compound	symmetry	system	functional	result	measured
Fe2CO	R-3m, no. 166	spin-paired calculation	DFT (r2SCAN)	average DOS within approximately ±0.4 eV of the Fermi level 1.151 states/eV per atom	-
tin telluride (SnTe)	Cmcm, no. 63	-	rev-vdW-DF2	enthalpy of formation -0.28 eV/atom	SnTe (Fm-3m): formation enthalpy -60.6 kJ/mol (give or take 0.043, at 298 K, by mass spectrometry of the vapour)